Computed values

Compound & Space group & Case & Theory & Calculated band gap [eV] & experiment \\
\hline
β-nickel monoaluminide & - & +2% strain along [111], no Poisson relaxation & PW91 & 0.00 & unstrained NiAl (CsCl structure, Pm-3m): band gap = 0 eV (metallic, no gap) \\
Cd2SSe & Pmc21 & - & LAK & 1.72 & - \\
tetragonal Mg$_{2}$SSe & P-4m2 & uniaxial [110] strain of +0.5% & PBE0@PBE & 4.48 & - \\
TiSiC2 & P63mc & - & PBEsol & 1.13 & - \\
cubic Ga$_{4}$ZnCdO$_{8}$ & F-43m & uniaxial [110] strain of +2.4% & HSE06@PBE & 3.48 & - \\
monoclinic AlGaO$_{3}$ & Cm & uniaxial [100] strain of +4.5% & GLLB-SC & 5.47 & AlGaO3 (alloy, R-3c): band gap = 6.45 eV (film, XPS energy-loss onset) \\
trigonal Na$_{2}$SO & P31m & -2% (0001) biaxial strain & PBE & 1.02 & - \\
orthorhombic AlB$_{3}$N$_{2}$P$_{2}$ & Pmm2 & - & r2SCAN+D3(BJ) & 0.78 & - \\